Simulation summary

* CaP (P$\bar{6}$m2, No. 187): DFT-PBEsol formation energy -1.09 eV/atom
* CrIn$_2$N$_3$ (C2/m, No. 12): PET-OMat-S (machine-learned potential) bulk modulus 177 GPa
* α-Ge$_3$N$_4$, biaxial ε$_∥$ = +3.6%, (11$\bar{2}$0) plane: HSEsol computed band gap 3.28 eV
* CaScZn4 (Pmmm), +2% biaxial strain in the (001) plane: PET-MAD-S 1.6 (machine-learned potential) lowest optical phonon at the zone centre (negative if imaginary) 83.32 cm⁻¹
* Cu2O (Pn-3m), +2.25% uniaxial strain along [111], other dimensions held: LDA+U energy relative to the unstrained cell 2.477 meV/atom, uniaxial stress, positive in tension 3.201 GPa
* Pb$_2$BeS$_3$ (Immm, No. 71): MACE-MPA-0 (machine-learned potential) lowest optical phonon at the zone centre (negative if imaginary) -280.6 cm⁻¹
* Ir$_3$Ru (Pmmm, No. 47): PET-OMAD-S (machine-learned potential) bulk modulus 372 GPa [measured: Ir0.75Ru0.25 (alloy, Fm-3m): bulk modulus 332 GPa (X-ray diffraction in a diamond anvil cell)]
* CuSrLiCl$_3$F$_3$ (P1, No. 1): DFT-PBEsol (remark: not the ground state; doubtful) volume 16.9 Å³/atom
* Ca$_3$SrTe$_2$S$_2$ (Cmmm, No. 65), +1.5% biaxial strain in (001), no Poisson relaxation: mBJ computed smallest direct gap 2.534 eV
* Zn$_2$Sc (P$\bar{6}$2m, No. 189): DFT (LDA) (remark: doubtful: it includes the strain energy of another functional's geometry) energy relative to the P6/mmm structure 11.38 meV/atom
* Al$_2$Ga$_3$P$_2$N$_3$ (R3m, No. 160): OFR2 density of states within about 0.2 eV of the Fermi level 0.074 states/eV per atom
* ZnCdS$_2$ (Pmn2$_1$, No. 31): DFT-r2SCAN computed band gap 1.98 eV
* TiZn3 (P4/mmm): DFT-HSE06 volume 15.0 Å³/atom [measured: TiZn3 (Pm-3m): volume 15.20 Å³/atom (diffraction)]
* Hg$_4$STe$_3$ (P3m1, No. 156): DFT-PBEsol formation energy -0.12 eV/atom
* Hf3S3SeTe2 (P31m), +3.38% shear strain between [11-20] and [0001]: rVV10 lowest optical phonon at the zone centre (negative if imaginary) 57.05 cm⁻¹
* Zr$_3$S$_4$Se$_2$ (P31m, No. 157): r2SCAN+D3(BJ) highest zone-centre vibration of the computed cell 319.0 cm⁻¹
* MgCaGe (F$\bar{4}$3m, No. 216): PET-OMAD-S (machine-learned potential) volume 25.3 Å³/atom
* Ag$_5$Pt (P$\bar{6}$m2, No. 187): LDA+SOC density of states within about 0.2 eV of the Fermi level 0.349 states/eV per atom
* B$_2$PSb (R3m, No. 160), 8 GPa: DFT-r2SCAN volume 14.0 Å³/atom
* CoVSi (P$\bar{6}$2m, No. 189): HISS magnetic moment 0.89 μB/atom
* Al$_2$In$_2$NP$_3$ (Amm2, No. 38), biaxial ε$_∥$ = -4.5%, (001) plane: vdW-DF2 volume 20.7 Å³/atom
* Al$_2$BaSiSe$_6$ (P1, No. 1), +2.4% biaxial strain in (010), no Poisson relaxation: DFT-r2SCAN lowest optical phonon at the zone centre (negative if imaginary) 39.79 cm⁻¹
* AgZn$_3$Ba$_2$ (R$\bar{3}$m, No. 166): SevenNet-l3i5 (machine-learned potential) bulk modulus 33 GPa
* Ti$_4$Si$_3$Pt (Cmmm, No. 65), constrained to the Ti$_4$Si$_3$Ge lattice: DFT-PBEsol density of states within about 0.2 eV of the Fermi level 0.961 states/eV per atom
* Au$_2$InSb (R$\bar{3}$m, No. 166), +0.8% strain applied along the [1$\bar{1}$00] axis: DFT-HSE06 volume 23.0 Å³/atom
* Sr2Rh2GeSi (P4mm): DFT-r2SCAN resistivity at 300 K 23.8 μΩ cm
* VLiN$_2$ (I$\bar{4}$2d, No. 122): DFT-PBEsol static dielectric constant 20.6
* RhNiCu (P3m1): DFT-r2SCAN density 10.22 g/cm³, mean distance to the nearest neighbour 2.512 Å, lattice constant a 2.606 Å, lattice constant c 6.216 Å, mean distance from the Rh site to its 12 nearest neighbours 2.600 Å
* monoclinic Nb$_6$C$_5$ (C2/m, No. 12): r2SCAN+SOC formation energy -0.75 eV/atom
* GaGeAs (R$\bar{3}$m, No. 166): DFT-PBEsol volume 22.9 Å³/atom
* Ga$_2$Li$_2$SeS$_3$ (C2, No. 5): rev-vdW-DF2 volume 21.1 Å³/atom
* CaO$_2$ (Cmcm, No. 63): MACE-MPA-0+D3(BJ) (machine-learned potential) (remark: without LO-TO splitting) highest zone-center phonon 851 cm-1